{"formula": "ordered W0.5Mo0.5S2", "case": "atomically thin sheet", "xc": "GFN1-xTB (tight binding)", "computed smallest direct gap [eV]": 1.755}
{"formula": "Al1 Ga1 O3", "sg": "R3c, no. 161", "case": "-1.5% uniaxial strain along [0001]", "measured": "Al1 Ga1 O3 (alloy, R-3c): band gap = 6.45 eV (film, XPS energy-loss onset)", "xc": "DFT (LDA)", "computed smallest direct gap [eV]": 3.970}
{"formula": "Cd1 Ge1 H2 O4", "sg": "Pm, no. 6", "case": "-3% biaxial strain in the (001) plane", "xc": "DFT-PBEsol", "computed smallest direct gap [eV]": 1.541}
{"formula": "Bi1 Na1 S1 Se1", "sg": "I41md, no. 109", "xc": "HSE06@PBE", "computed smallest direct gap [eV]": 1.188}
{"formula": "Hg1 I1 P1 Zn1", "sg": "Pmm2, no. 25", "case": "+2% biaxial strain in the (001) plane", "xc": "GW (G0W0 from PBE)", "computed smallest direct gap [eV]": 2.035}
{"formula": "Ga2 N5 Sc2 Y1", "sg": "R3m, no. 160", "xc": "DFT-r2SCAN", "computed smallest direct gap [eV]": 1.836}
{"formula": "Ga1 In1 O3", "sg": "R-3, no. 148", "case": "+1% uniaxial strain along [1-100]", "measured": "unstrained Ga1 In1 O3 (β-Ga2O3 type, C2/m): band gap = 3.3 eV (approximate)", "xc": "HSE06@PBE", "computed smallest direct gap [eV]": 3.424}
{"formula": "SnSi2C3", "sg": "Cm", "case": "+1.5% biaxial strain in the (001) plane", "xc": "HSE06@PBE", "computed smallest direct gap [eV]": 2.223}
{"formula": "zinc-blende BP", "measured": "BP (F-43m): smallest direct gap = 4.25 eV (film, photo- and electroreflectance)", "xc": "GW (G0W0 from PBE)", "computed smallest direct gap [eV]": 4.329}
{"formula": "KLiTa2O6", "sg": "R3", "case": "-1.5% biaxial strain in the (0001) plane", "xc": "DFT-HSE06", "computed smallest direct gap [eV]": 4.482}
{"formula": "ordered Sn0.5Si0.5O2", "sg": "C2, no. 5", "case": "-2% uniaxial strain along [100]", "xc": "DFT-PBE", "computed smallest direct gap [eV]": 2.869}
{"formula": "Ge1 S1", "sg": "R3m, no. 160", "measured": "Ge1 S1 (Pnma): smallest direct gap = 1.7 eV (single crystal, 20 K, photoreflectance)", "xc": "GW (G0W0 from PBE)", "computed smallest direct gap [eV]": 0.643}